Simulation summary

NiSeO4 (Cmcm) / DFT-HSE06 / highest Γ-point phonon frequency without LO–TO splitting (HSE06): 971 cm⁻¹ / HSE06 IIR of the most intense line: 780 km/mol per formula unit / total IR intensity per unit volume (HSE06): 39.98 km/mol per Å³ / relative contribution of the most intense peak to the total infrared intensity at the HSE06 level: 27 % / frequency ω of the mode with the highest IR intensity at the HSE06 level: 785 cm⁻¹
spinel CdCr₂S₄ / DFT-HSE06 / highest Γ-point phonon frequency without LO–TO splitting (HSE06): 389 cm⁻¹ / HSE06 IIR of the most intense line: 1344 km/mol per formula unit / total IR intensity per unit volume (HSE06): 14.52 km/mol per Å³ / relative contribution of the most intense peak to the total infrared intensity at the HSE06 level: 68 % / frequency ω of the mode with the highest IR intensity at the HSE06 level: 323 cm⁻¹; vs experiment: highest zone-centre phonon 396 cm⁻¹ (cubic spinel, single crystal, Raman scattering)
cubic perovskite AgMgF₃ (Pm3̄m) / DFT-HSE06 / highest Γ-point phonon frequency without LO–TO splitting (HSE06): 500 cm⁻¹ / HSE06 IIR of the most intense line: 501 km/mol per formula unit / total IR intensity per unit volume (HSE06): 19.48 km/mol per Å³ / relative contribution of the most intense peak to the total infrared intensity at the HSE06 level: 42 %
RbSr₂BiO₅ (Immm) / DFT-HSE06 / highest Γ-point phonon frequency without LO–TO splitting (HSE06): 612 cm⁻¹ / HSE06 IIR of the most intense line: 1248 km/mol per formula unit / total IR intensity per unit volume (HSE06): 36.77 km/mol per Å³ / relative contribution of the most intense peak to the total infrared intensity at the HSE06 level: 22 % / frequency ω of the mode with the highest IR intensity at the HSE06 level: 219 cm⁻¹